Crystal, Space group, System, experiment, Method, Remark, Result
La2OSe2, Cmcm, -, -, HSE06, -, onset of strong absorption (10 per μm) 3.014 eV; reflectance at 589 nm 23.67 %; refractive index at 589 nm 2.895; extinction coefficient at 589 nm 0.003; refractive index at 193 nm 2.361; extinction coefficient at 193 nm 1.911
AgAlSiTe4, I-4, -, -, HSE06, -, shear modulus (Hill average) 18.07 GPa; Young's modulus (Hill average) 44.66 GPa; elastic constant C11 43.07 GPa; elastic constant C12 16.25 GPa; elastic constant C13 22.74 GPa; elastic constant C33 44.99 GPa
AgCu2SnSe4, I-42m, "Mn_Sn center, 1 in 4", -, HSEsol, -, net spin moment of the cell 0.876 μB; largest spin moment on one atom 4.156 μB
double perovskite Ca2NiWO6, -, -, "ordered moment 1.94 μB (for Ni, at 10 K, by neutron diffraction, on a powder)", AK13, -, largest spin moment on one atom 1.672 μB
MnSeF, P3m1, "sheet, 2 layers", -, r2SCAN+rVV10, -, density of states within about 0.2 eV of the Fermi level 0.314 states/eV per atom; spin polarisation near the Fermi level 99.99 %; largest spin moment on one atom 4.006 μB
SrAu2P, I-4m2, -, -, r2SCAN, without LO-TO splitting, highest zone-center phonon 313 cm-1
BZrN2Cl (100) surface, I-4m2, 5.9 Å film, -, HSE06@PBE, -, calculated band gap 3.37 eV
Ca2ZrPbO6, R3, -, -, HSE06, -, formation energy -2.56 eV/atom
Y3AlN, Pm-3m, "Zn_Al center, 1 in 7", -, r2SCAN, -, density of states within about 0.4 eV of the Fermi level 0.365 states/eV per atom
D022 NbPd3, -, "vanadium incorporated on the palladium sublattice (site 2 of 2), 1 in 27", -, PBEsol, -, substitution energy 1.38 eV
Mg2Ir3Sb, -, "(10-10)-oriented slab, about 8 Å thick (on the ordered crystal's own axes), with Cd for the outermost Mg", -, LDA, -, density of states within about 0.2 eV of the Fermi level 0.641 states/eV per atom
NbCoTe2, P3m1, "Va_Co^0 center, 36-atom cell", -, r2SCAN+rVV10, -, calculated widest gap near the Fermi level 0.212 eV; calculated gap between filled and empty levels 0.000 eV
Sr2La2O5, Cmce, -, -, r2SCAN, -, formation energy -3.31 eV/atom
GeBi4STe6, P-3m1, "Cl_Te center (site 3 of 3), 1 in 18", -, r2SCAN+rVV10, -, substitution energy -0.36 eV
TiMn2Pt, P4/mmm, "Mo_Ti center, 1 in 8", -, MACE-MPA-0 (machine-learned potential), -, substitution energy 1.01 eV
Pd4CoCu3O8, R-3m, -, -, r2SCAN, -, volume 10.8 Å³/atom